First-principles data

- CGeSi (space group C2/m), (010) face, film thickness 5.1 Å: DFT-r2SCAN vacuum work function 4.61 eV
- hexagonal graphite (C), 2D form, 3-layer-thick film: DFT (LDA) vacuum work function 4.59 eV [experiment: C (graphene, P63/mmc): work function = 4.5 eV (monolayer, UPS)]